First-principles data

Compound	Space group	System	Theory	Remark	Calculated band gap [eV]	observed
Tm$_{2}$YbMg	Fm$\bar{3}$m, cubic	-	PBE	4f levels left out	0.00	-
EuGe2-type CaSi$_{2}$	-	-	r2SCAN	-	0.00	CaSi2 (3-layer polytype, R-3m): band gap = 0 eV (metallic, no gap)
Cs2ZnSn	Pmma	-	HSE06	-	0.18	-
HgHfF$_{6}$	P4$_{2}$/m, tetragonal	-	HSE06	-	5.32	-
PdF$_{4}$	Pna2$_{1}$, orthorhombic	-	HSE06	-	3.04	-
cubic K$_{2}$SnBr$_{6}$	-	-	HSEsol	-	2.27	-
NpPt$_{15}$Al$_{4}$	P4/mmm, tetragonal	-	PBEsol	-	0.00	-
ZnTiN$_{2}$	I4$_{1}$/amd, tetragonal	-	HSE06	-	0.72	-
Rb$_{2}$NaTmCl$_{6}$	Fm$\bar{3}$m, cubic	-	r2SCAN0	4f levels left out	7.62	-
Si(OH)$_{4}$	I4$_{1}$/a, tetragonal	-	DD-r2SCANH	-	10.53	-
ScMgMn$_{2}$Ni$_{8}$	P$\bar{4}$m2, tetragonal	-	r2SCAN	-	0.00	-
Na$_{2}$PtH$_{2}$	I4/mmm, tetragonal	without spin polarization	HSE06	-	0.00	-
Mg$_{2}$Cd$_{3}$S$_{5}$	I$\bar{4}$m2, tetragonal	-	HSE06	-	2.92	-
Rb$_{2}$Hg$_{2}$InPb	C2/m, monoclinic	-	r2SCAN	-	0.00	-
MgIr$_{2}$Se$_{4}$	Fd$\bar{3}$m, cubic	-	HSE06	-	1.84	-
SrZnSbH	Pmn2$_{1}$, orthorhombic	-	HSE06	-	1.70	-